Computed values

Q: What does TASK give for TiSeS4 in P2/m (-3.6% biaxial strain in the (100) plane, other dimensions held)?
A: The optical absorption threshold at 10 per micron is 1.340 eV, the 589 nm reflectivity is 44.33 %, the refractive index at a wavelength of 589 nm is 3.022, the optical constant k at λ = 589 nm is 2.353, the refractive index at a wavelength of 193 nm is 1.143 and the optical constant k at λ = 193 nm is 2.564.

Task: estimate the HSEsol result for α-PbO2-type SnO2 in Pbcn.
Answer: optical absorption threshold at 10 per micron 4.941 eV, 589 nm reflectivity 10.40 %, refractive index at a wavelength of 589 nm 1.952, optical constant k at λ = 589 nm 0.000, refractive index at a wavelength of 193 nm 2.169 and optical constant k at λ = 193 nm 0.362
In experiments on SnO2 (P42/mnm), the refractive index is 2 (at 589 nm).

Task: estimate the DFT-HSE06 result for MgMoN2 in P63mc.
Answer: optical absorption threshold at 10 per micron 2.245 eV, 589 nm reflectivity 36.41 %, refractive index at a wavelength of 589 nm 4.038, optical constant k at λ = 589 nm 0.144, refractive index at a wavelength of 193 nm 2.983 and optical constant k at λ = 193 nm 2.462

Q: What does B3LYP give for chalcopyrite ZnSnP2 (-1% biaxial strain in the (001) plane)?
A: The optical absorption threshold at 10 per micron is 2.791 eV, the 589 nm reflectivity is 30.70 %, the refractive index at a wavelength of 589 nm is 3.480, the optical constant k at λ = 589 nm is 0.132, the refractive index at a wavelength of 193 nm is 2.033 and the optical constant k at λ = 193 nm is 2.903.

Task: estimate the DFT-r2SCAN result for ZnIn2SnSb4 in Fmm2.
Answer: optical absorption threshold at 10 per micron 1.315 eV, 589 nm reflectivity 40.19 %, refractive index at a wavelength of 589 nm 3.724, optical constant k at λ = 589 nm 1.609, refractive index at a wavelength of 193 nm 0.764 and optical constant k at λ = 193 nm 2.125

Task: estimate the DFT-HSE06 result for AsF3 in P63/mmc.
Answer: optical absorption threshold at 10 per micron 4.943 eV, 589 nm reflectivity 11.77 %, refractive index at a wavelength of 589 nm 2.045, optical constant k at λ = 589 nm 0.000, refractive index at a wavelength of 193 nm 2.769 and optical constant k at λ = 193 nm 1.115

Task: estimate the DFT-HSE06 result for Mg4SSe2Te in C2.
Answer: optical absorption threshold at 10 per micron 4.660 eV, 589 nm reflectivity 13.72 %, refractive index at a wavelength of 589 nm 2.177, optical constant k at λ = 589 nm 0.000, refractive index at a wavelength of 193 nm 2.585 and optical constant k at λ = 193 nm 1.773

Q: What does DD-RSH-CAM give for CsRbLa2O4 in P-6m2?
A: The optical absorption threshold at 10 per micron is 6.627 eV, the 589 nm reflectivity is 8.645 %, the refractive index at a wavelength of 589 nm is 1.833, the optical constant k at λ = 589 nm is 0.000, the refractive index at a wavelength of 193 nm is 2.265 and the optical constant k at λ = 193 nm is 0.094.

Task: estimate the rMGGAC result for AlAsSiS in P3m1 (+0.5% biaxial strain in the (0001) plane).
Answer: optical absorption threshold at 10 per micron 3.183 eV, 589 nm reflectivity 22.52 %, refractive index at a wavelength of 589 nm 2.806, optical constant k at λ = 589 nm 0.000, refractive index at a wavelength of 193 nm 2.156 and optical constant k at λ = 193 nm 1.751

Task: estimate the GW (G0W0 from HSE06) result for Ba2AgLiTe2F2 in P-4m2 (+6.75% shear strain between [001] and [100]).
Answer: optical absorption threshold at 10 per micron 4.111 eV, 589 nm reflectivity 15.38 %, refractive index at a wavelength of 589 nm 2.291, optical constant k at λ = 589 nm 0.000, refractive index at a wavelength of 193 nm 2.050 and optical constant k at λ = 193 nm 2.055

Task: estimate the TASK result for Cs2AgSbF6 in Fm-3m.
Answer: optical absorption threshold at 10 per micron 4.383 eV, 589 nm reflectivity 5.536 %, refractive index at a wavelength of 589 nm 1.615, optical constant k at λ = 589 nm 0.000, refractive index at a wavelength of 193 nm 1.102 and optical constant k at λ = 193 nm 0.417

Task: estimate the rev-vdW-DF2 result for HfO3 in Cmcm (+1% biaxial strain in the (010) plane, other dimensions held).
Answer: optical absorption threshold at 10 per micron 5.608 eV, 589 nm reflectivity 12.81 %, refractive index at a wavelength of 589 nm 2.115, optical constant k at λ = 589 nm 0.000, refractive index at a wavelength of 193 nm 2.916 and optical constant k at λ = 193 nm 0.562

Q: What does HLE17 give for Cu2ZnGeS4 in Ama2?
A: The optical absorption threshold at 10 per micron is 2.063 eV, the 589 nm reflectivity is 23.57 %, the refractive index at a wavelength of 589 nm is 2.789, the optical constant k at λ = 589 nm is 0.489, the refractive index at a wavelength of 193 nm is 2.728 and the optical constant k at λ = 193 nm is 1.238.
When Cu2ZnGeS4 (I-4) is measured, the refractive index is 2.65 (at 886 nm, variable-angle spectroscopic ellipsometry).

Task: estimate the MN15-L result for SrPb2Te3 in P-3m1.
Answer: optical absorption threshold at 10 per micron 2.162 eV, 589 nm reflectivity 43.33 %, refractive index at a wavelength of 589 nm 4.827, optical constant k at λ = 589 nm 0.338, refractive index at a wavelength of 193 nm 1.120 and optical constant k at λ = 193 nm 1.521

Task: estimate the DFT-r2SCAN result for wolframite-type NiMoO4.
Answer: optical absorption threshold at 10 per micron 2.375 eV, 589 nm reflectivity 28.82 %, refractive index at a wavelength of 589 nm 3.298, optical constant k at λ = 589 nm 0.243, refractive index at a wavelength of 193 nm 1.936 and optical constant k at λ = 193 nm 1.281

Q: What does MVS give for Kr in P63/mmc?
A: The optical absorption threshold at 10 per micron is 9.623 eV, the 589 nm reflectivity is 2.136 %, the refractive index at a wavelength of 589 nm is 1.342, the optical constant k at λ = 589 nm is 0.000, the refractive index at a wavelength of 193 nm is 1.412 and the optical constant k at λ = 193 nm is 0.000.
In the lab, Kr (solid, Fm-3m) shows a refractive index of 1.346 (at 546.1 nm, solid at the triple point).